Calculated properties

crystal, symmetry, case, theory, remark, result, experimental value
NaCl-type CaS, -, +2% strain applied along the [001] axis, PBE0@PBE, -, calculated smallest direct gap 5.101 eV, unstrained CaS (Fm-3m): smallest direct gap = 5.3 eV
rock-salt RbF, "Fm-3m, cubic", -, DFT (PBEsol), -, shear modulus (Hill average) 14.44 GPa; Young's modulus (Hill average) 37.15 GPa; elastic constant C11 59.68 GPa; elastic constant C12 13.59 GPa; elastic constant C44 10.47 GPa; highest zone-centre vibration of the computed cell 169.6 cm⁻¹, "shear modulus = 12.74 GPa (rock salt, single crystal, 300 K, Hill average from single-crystal constants, ultrasonic pulse), Young's modulus = 33.35 GPa (NaCl structure, polycrystal, 298 K, Voigt-Reuss-Hill average of single-crystal constants, from single-crystal elastic constants), C11 = 55.3 GPa (295 K), C12 = 13.95 GPa (NaCl structure, single crystal, 298 K, adiabatic, ultrasonic), C44 = 9.65 GPa"
Ta3VC4 (tantalum vanadium carbide), "Cmmm, orthorhombic", -, DFT (PBEsol), without LO-TO splitting, highest zone-center phonon frequency 753 cm⁻¹, -
Ge2C, "I41/amd, tetragonal", -, DFT (PBEsol), -, density 5.756 g/cm³; mean distance to the nearest neighbour 2.044 Å; lattice constant a 3.466 Å; lattice constant c 15.10 Å; mean distance from the C site to its 4 nearest neighbours 2.044 Å, -
beta-PbF2, -, under 20 GPa pressure, DFT (PBEsol), -, bulk modulus 163 GPa, PbF2 (Fm-3m): bulk modulus = 64 GPa (neutron diffraction under pressure)
GaAl2NP2, "P3m1, trigonal", -, PET-MAD-S 1.6 (machine-learned potential), -, volume 16.9 Å³ per atom, -
B1 MgO, -, (111) in-plane biaxial strain of -2.4%, hybrid DFT (HSE06), -, calculated smallest direct gap 6.758 eV, unstrained MgO (Fm-3m): band gap = 7.8 eV (direct)
AlB2-type MgB2, P6/mmm, -1% uniaxial strain along [11-20], DFT (r2SCAN), -, electron-phonon coupling constant λ 0.671; electrons' mean free path at 300 K 18.71 nm, "unstrained MgB2 (P6/mmm): electron–phonon coupling constant = 0.9 (by McMillan's formula, from measured Tc and average phonon energy, mu* = 0.1 assumed)"
Ta-Ru-Ga compound Ta3Ru2Ga, "P4/mmm, tetragonal", -, DFT (PBEsol), -, formation energy -0.23 eV per atom, -
rock-salt TiN, -, -, DFT (PBEsol), -, bulk modulus 300 GPa, bulk modulus = 318 GPa (rock-salt)
AlB2-type MoB2, -, under 5 GPa pressure, PET-OMAD-S (machine-learned potential), -, volume 8.5 Å³ per atom, MoB2 (P6/mmm) at ambient pressure: volume = 8.14 Å³/atom (diffraction)
ZnCdTe2, P-4m2, -, HSE06+D3(BJ), -, calculated band gap 1.80 eV, -
Pd, "Fm-3m, cubic", -, DFT (r2SCAN), -, electron-phonon coupling constant λ 0.394; electrons' mean free path at 300 K 7.821 nm, -
hcp Cd, -, -, DFT (r2SCAN), doubtful, mean Fermi velocity 12.37 10⁵ m/s, -
NiCu, P4/mmm, on the lattice of IrCu, DFT (r2SCAN), -, calculated band gap 0.00 eV, -
Mg4Ag3AuSb4 (magnesium silver gold antimonide), "P-43m, cubic", -, DFT (PBEsol), -, volume 22.5 Å³ per atom, -
rock-salt LuS, Fm-3m, +0.75% biaxial strain in the (001) plane, DFT (r2SCAN), -, resistivity from phonons at 300 K (in the basal plane) 32.58 μΩ cm; resistivity from phonons at 300 K (along c) 29.06 μΩ cm; electron-phonon coupling constant λ 1.001; electrons' mean free path at 300 K 3.104 nm, -
CuAgBr2 (copper silver bromide), "P4/mmm, tetragonal", -, DFT (r2SCAN), -, density 6.270 g/cm³; mean distance to the nearest neighbour 2.799 Å; mean distance from Ag to its 6 nearest neighbours 2.799 Å; mean distance from Cu to its 6 nearest neighbours 2.799 Å, -
Na4HCl3, "Pm-3m, cubic", -, PET-OMAD-S (machine-learned potential), -, volume 20.9 Å³ per atom, -
LiZnGe (lithium zinc germanide), "P63mc, hexagonal", -, DFT (r2SCAN), without LO-TO splitting, highest zone-center phonon frequency 295 cm⁻¹, -
Ti-W-Ru-Cu compound TiWRuCu, "P4mm, tetragonal", -, DFT (PBE), doubtful: it includes the strain energy of another functional's geometry, formation energy -0.08 eV per atom, -
CuAl2-type Ta2Ni, -, -, DFT (PBEsol), -, resistivity from phonons at 300 K (in the basal plane) 52.69 μΩ cm; resistivity from phonons at 300 K (along c) 36.89 μΩ cm; electron-phonon coupling constant λ 0.617; electrons' mean free path at 300 K 2.458 nm, -
berndtite (SnS2), "P-3m1, trigonal", -, PBEsol on HSE06 bands + spin-orbit coupling, -, "hole mobility at 300 K (in the basal plane) 5.702 cm²/(V s); hole mobility at 300 K (along c) 36.06 cm²/(V s); hole mobility at 300 K (in the strained plane, on average) 5.702 cm²/(V s); hole mobility at 300 K (normal to the strained plane) 36.06 cm²/(V s)", -
beta-Li3N, -, -, DFT (PBE), -, mean electron effective mass 0.34 electron masses, -
L12 Pd3Sn, "Pm-3m, cubic", -, DFT (LDA), -, volume 15.3 Å³ per atom, volume = 15.61 Å³/atom (diffraction)
Li-Mg compound Li7Mg, "P-6m2, hexagonal", -, DFT (PBE), -, formation energy -0.02 eV per atom, -
ZnO (zinc oxide), "F-43m, cubic", "uniaxially strained by -4.5% along [111], zero transverse strain", SCAN, -, "energy relative to the unstrained cell 19.54 meV/atom; uniaxial stress, positive in tension -11.21 GPa", -
AgLi, I41/amd, on the lattice of AgAl, DFT (PBEsol), -, "density of states within about 0.2 eV of the Fermi level 0.329 states/eV per atom; mean Fermi velocity 8.685 10⁵ m/s; Drude plasma energy (mean over directions) 6.690 eV; Drude plasma energy (in the basal plane) 6.107 eV; Drude plasma energy (along c) 7.725 eV; resistivity times mean free path, ρλ (mean over directions) 10.68 10⁻¹⁶ Ω m²", -
K2PdC2, P-3m1, +1.5% uniaxial strain along [0001], DFT (PBE), doubtful, hole mass (harmonic mean over directions) 0.786 m_e, -
vacancy-ordered double perovskite Cs2TeCl6, Fm-3m, -, LAK, doubtful: it includes the strain energy of another functional's geometry, formation energy -1.59 eV per atom, -
antifluorite Na2Se, "Fm-3m, cubic", under 3 GPa pressure, DFT (PBE), -, mean electron effective mass 0.24 electron masses, -
CuAu-ordered AlGaAs2, P-4m2, -, DFT (PBEsol), -, calculated smallest direct gap 0.999 eV, -